Calculated properties

Formula, Space group, System, experiment, Method, Remark, Result
ZnSnSSe, P63mc, -, -, DD-RSH-CAM, -, E_onset (α = 10 μm⁻¹) 2.453 eV; R(589 nm) 26.53 %; n at 589 nm 3.107; extinction coefficient κ (λ = 589 nm) 0.223; n at 193 nm 2.004; extinction coefficient κ (λ = 193 nm) 1.853
IrPtCuAl₃, "Cmmm, No. 65", -, -, PET-OMat-S (machine-learned potential), -, ΔH_f -0.70 eV per atom
As₄Se₂S₃, "C2/c, No. 15", -, -, HSE06+D3(BJ), doubtful, harmonic mean of the directional hole effective masses 0.661 m₀
Fe₃Pt₅CoNi, "Pm, No. 6", -, -, DFT-r2SCAN, doubtful: it includes the strain energy of another functional's geometry, ΔH_f -0.29 eV per atom
C₁₀H₆Br₂AgI₄N₂, "P1̄, No. 2", -, -, rVV10, "doubtful: a missing or small moment may come from starting with too little spin, or none", mean density of states in a window of roughly ±0.4 eV centred on E_F 0.123 states/eV per atom
ordered Mg₀.₂₅Cd₀.₇₅Se₀.₅Te₀.₅, "Cmmm, No. 65", -, -, BEEF-vdW, -, ΔH_f -0.50 eV per atom
CaLaZn, "I4mm, No. 107", +0.8% [100] uniaxial strain, -, TM, -, theoretical band gap E_g 0.00 eV
Zr₂Co₂Li, "Immm, No. 71", "-3% [010] uniaxial strain, lateral dimensions fixed", -, DFT-PBEsol, -, strain energy per atom 9.444 meV per atom; σ_uniaxial (tensile > 0) -6.500 GPa
ordered Y₃Au₂Al₀.₅Ga₀.₅, "Pmmm, No. 47", -, -, DFT-r2SCAN, -, atomic volume 23.1 A^3/atom
mercury(II) telluride, "P6₃/mmc, No. 194", P = 2 GPa, HgTe (F-43m) at ambient pressure: volume = 34.01 Å³/atom (diffraction), optB86b-vdW, -, atomic volume 33.1 A^3/atom
MnGaSn, "I4/mmm, No. 139", NM calculation, -, DFT-PBEsol, -, atomic volume 16.6 A^3/atom
Ga3AlSe3S, P3m1, -, -, HSE06+D3, -, theoretical band gap E_g 1.95 eV
GdCuSTe, "R3̄m, No. 166", +1% [0001] uniaxial strain, -, DFT-PBEsol, -, atomic volume 23.1 A^3/atom
BaPdAuGa, "R3m, No. 160", -, -, DFT-PBEsol, -, mean density of states in a window of roughly ±0.2 eV centred on E_F 0.532 states/eV per atom; Fermi-surface average of v_F 5.808 10⁵ m/s; polycrystalline shear modulus in the Voigt-Reuss-Hill approximation 21.97 GPa; VRH Young's modulus 58.78 GPa; elastic modulus C11 108.8 GPa; elastic modulus C12 55.39 GPa
BaMn₂Ge₂, "I4/mmm, No. 139", ferromagnetic configuration, "BaMn2Ge2 (I4/mmm): ordered moment = 3.66 μB (for Mn, 2 K, neutron powder diffraction)", DFT-PBEsol, -, mean density of states in a window of roughly ±0.4 eV centred on E_F 0.645 states/eV per atom; spin polarisation near the Fermi level -39.59 %; highest spin moment of any atom 2.214 μ_B
ordered NaMg₀.₅Cd₀.₅F₃, "R3, No. 146", -, -, mTASK, -, theoretical band gap E_g 7.24 eV
HfWV₂C₄, "C2/m, No. 12", -, -, BEEF-vdW, -, ΔH_f -0.42 eV per atom
dibarium nitride, "R3̄m, No. 166", -, -, optB88-vdW, doubtful: it includes the strain energy of another functional's geometry, ΔH_f -0.59 eV per atom
Sc5Pt4Li, P4/mmm, -1.6% biaxial strain in the (001) plane, -, PET-OMAD-S (machine-learned potential), -, atomic volume 17.6 A^3/atom
TiCoPtAl, Pmma, -, -, DFT-r2SCAN, -, longest Pt bond length in the first coordination shell 2.876 Å
VCo₃, "I4/mmm, No. 139", -, -, DFT-PBEsol, -, polycrystalline P-wave velocity 6.719 km s⁻¹; S-wave velocity of the polycrystalline material 3.768 km s⁻¹; Debye temperature Θ_D from the average sound velocity 568.4 K
Rb₂FeSe₂, "Ibam, No. 72", -, -, DFT-r2SCAN, -, magnetic moment per atom 0.80 μB/atom
WIr₄, "I4/m, No. 87", -, -, DFT-r2SCAN, -, mean density of states in a window of roughly ±0.2 eV centred on E_F 0.790 states/eV per atom
LaGa₂Si₂, "P3̄m1, No. 164", -, -, DFT-r2SCAN, doubtful: two programs disagree under PBEsol, mean NN distance 2.631 Å; Ga-site bond length averaged over the 4 nearest neighbours 2.518 Å